DFT results

monoclinic In4Cu3Au in P2/m, no. 10 was studied in PBE, where its N(E) within ~0.2 eV of EF equals 0.445 states/eV per atom. Within SevenNet-0 (machine-learned potential), cubic NiLi6Cl8 in Fm-3m, no. 225 is found to have a heat of formation of -1.63 eV atom⁻¹. Within rSCAN, trigonal Sn7SiC8 in P3m1, no. 156 (remark: doubtful) is found to have a N(E) within ~0.4 eV of EF of 0.178 states/eV per atom. Within PBE0@PBE, orthorhombic GeSi2O6 in C222, no. 21 is found to have a calculated energy gap of 7.16 eV. tetragonal MgGeO3 in P4mm, no. 99 (under an applied pressure of 1 GPa) was studied in GW (G0W0 from LDA), where its calculated minimum direct band gap equals 4.621 eV. In the lab, MgGeO3 (Pbca) at ambient pressure shows an optical gap of 5.68 eV (polycrystal, 295 K, diffuse reflectance). trigonal Ga4TeSe2S in P3m1, no. 156 was studied in PBE+D3(BJ), where its heat of formation equals -0.50 eV atom⁻¹. monoclinic GaInYN3 in C2/m, no. 12 (under an applied pressure of 6 GPa) was studied in HSE06@PBE, where its calculated minimum direct band gap equals 2.087 eV. Within PBEsol, trigonal Nb2Zr3HfN6 in P3m1, no. 156 (+0.5% (0001) biaxial strain) is found to have a strain along the (0001) plane normal of -0.457 %. orthorhombic SnSiO4 in C2221, no. 20 was studied in MACE-MPA-0 (machine-learned potential), where its cell volume per atom equals 17.9 A^3/atom. GeSi3 in P3m1 (-1.6% uniaxial strain along [0001]) was studied in GFN1-xTB (tight binding), where its total energy per atom referenced to zero strain equals 2.666 meV per atom and its tension-positive uniaxial stress equals -2.375 GPa. Within mBJ, monoclinic Ag2CuTeS3I in Cm, no. 8 is found to have a reciprocal of the direction-averaged inverse hole effective mass of 0.943 m0. Within PBE, monoclinic VTaO5 in C2/m, no. 12 (using the TaNbO5 cell parameters) is found to have a mean distance to the closest neighbouring atom of 1.859 angstrom and a mean V-site bond distance (CN = 6) of 2.010 angstrom. tetragonal SnZnCu2S4 in I-4, no. 82 (+4.5% shear, axes [001] and [110]) was studied in PBEsol, where its total energy per atom referenced to zero strain equals 5.371 meV per atom and its shear component of the stress tensor equals 1.953 GPa. cubic Ni3O4 in Fd-3m, no. 227 was studied in PBE, where its cell volume per atom equals 9.6 A^3/atom. Within r2SCAN, tetragonal SnIn2Ag3 in P4/mmm, no. 123 (+2.25% uniaxial strain parallel to [100]) is found to have a calculated energy gap of 0.00 eV. monoclinic TaTi3Si3Ge in Pm, no. 6 was studied in PBE, where its N(E) within ~0.2 eV of EF equals 0.557 states/eV per atom.